Simulation summary

Q: What does HSE06 give for the (100) surface of InAlAsSb [Pmn21] (19.5 Å film)?
A: The theoretical lowest direct band-gap energy E_dir is 1.530 eV.

Task: estimate the HSE06 result for ordered Mg₀.₂Hg₀.₈Se₀.₂Te₀.₈ [Imm2, no. 44].
Answer: theoretical lowest direct band-gap energy E_dir 0.309 eV

Task: estimate the HSE06 result for a (110) film of PbZrF6 (about 9 Å thick, with H for the outermost F).
Answer: theoretical lowest direct band-gap energy E_dir 4.187 eV

Q: What does HISS give for the (11-20) face of RbLi₂BiCl₆ [R-3, no. 148] (film 9.9 angstroms in thickness) (remark: doubtful: the cell's symmetry or starting geometry may have kept it from a lower structure)?
A: The theoretical lowest direct band-gap energy E_dir is 4.817 eV.

Task: estimate the HSE06+D3 result for a nanosheet of Hf₂SnSSe₅ [Cm, no. 8] (1L).
Answer: theoretical lowest direct band-gap energy E_dir 1.608 eV

Q: What does r2SCAN give for the (11-20) face of ordered Ga₀.₈Al₀.₂P [R3m, no. 160] (film 7.7 angstroms in thickness)?
A: The theoretical lowest direct band-gap energy E_dir is 1.884 eV.

Task: estimate the BEEF-vdW result for Fr2RbNbTe4 [I-42m].
Answer: theoretical lowest direct band-gap energy E_dir 1.281 eV

Q: What does HSE12s give for the (100) surface of Na2BaSiSe4 [I-42m] (3.7 Å film)?
A: The theoretical lowest direct band-gap energy E_dir is 2.639 eV.

Task: estimate the LAK result for the (110) surface of GaAl2As3 [Cmc21] (12.0 Å film).
Answer: theoretical lowest direct band-gap energy E_dir 2.137 eV

Task: estimate the LDA result for the (11-20) face of KInSbH [R3m, no. 160] (film 13.6 angstroms in thickness).
Answer: theoretical lowest direct band-gap energy E_dir 1.199 eV

Q: What does HISS give for a nanosheet of stannous sulfide [Cmc2₁, no. 36] (2-layer slab)?
A: The theoretical lowest direct band-gap energy E_dir is 2.328 eV.
Experiment gives bulk SnS (orthorhombic layered, Pnma) a smallest direct gap of 1.33 eV (single crystal, 300 K, spectroscopic ellipsometry).

Task: estimate the r2SCAN+D3(BJ) result for BaSeS [Cmcm].
Answer: theoretical lowest direct band-gap energy E_dir 1.448 eV